compound; symmetry; case; measured; theory; remark; result
HfReS2Se2; P-6m2, #187; on the lattice of MoReS2Se2; -; LDA; -; net moment 0.00 μB/atom
HfO6Pb2Ta; P4/mmm, #123; +1% biaxial strain in the (001) plane, other dimensions held; -; PBEsol; -; calculated band gap 0.00 eV
In2NAs; R3m; -; -; PBE; -; "lattice constant a 3.925 Å; lattice constant c 20.02 Å; density 5.941 g/cm³; mean distance to the nearest neighbour 2.321 Å; shortest distance from N to its first shell of neighbours 2.184 Å; longest distance from N to its first shell of neighbours 2.337 Å"
PdSb; F-43m; -; -; WC; doubtful: it includes the strain energy of another functional's geometry; energy relative to the P63/mmc structure 465.6 meV/atom
InN; Pa-3, #205; -; InN (F-43m): highest zone-centre phonon 457 cm⁻¹ (film, Raman scattering); CHGNet 0.3.0 (machine-learned potential); without LO-TO splitting; top optical phonon 460 cm-1
ordered Hf0.5Zr0.5O2; P-4m2, #115; -1.5% biaxial strain in the (001) plane; -; PET-MAD-S 1.6 (machine-learned potential); -; volume 10.9 Å³/atom
ordered Hf0.25Ti0.75O2; Pm, #6; +2% biaxial strain in the (001) plane; -; PBEsol; -; mean electron mass 1.07 m_e
GeN2Zr; P-6m2, #187; -; -; WC; doubtful; density of states within about 0.2 eV of the Fermi level 0.275 states/eV per atom
InP2N3; Cm; -; -; PBE; -; bulk modulus 99 GPa
ordered Sc0.5Ga0.5N; P3m1, #156; on the lattice of ScInN2; -; PBEsol; -; static permittivity 16.8
BaCu2S2; I4/mmm; -; -; PET-OMat-S (machine-learned potential); -; "shear modulus (Hill average) 32.08 GPa; Young's modulus (Hill average) 83.38 GPa; elastic constant C11 131.4 GPa; elastic constant C12 34.52 GPa; elastic constant C13 43.57 GPa; elastic constant C33 117.4 GPa"
CoNi3O4; Cmmm, #65; +3% uniaxial strain along [001]; -; PBE; -; "longest distance from Co to its first shell of neighbours 2.171 Å; mean transverse strain -1.094 %"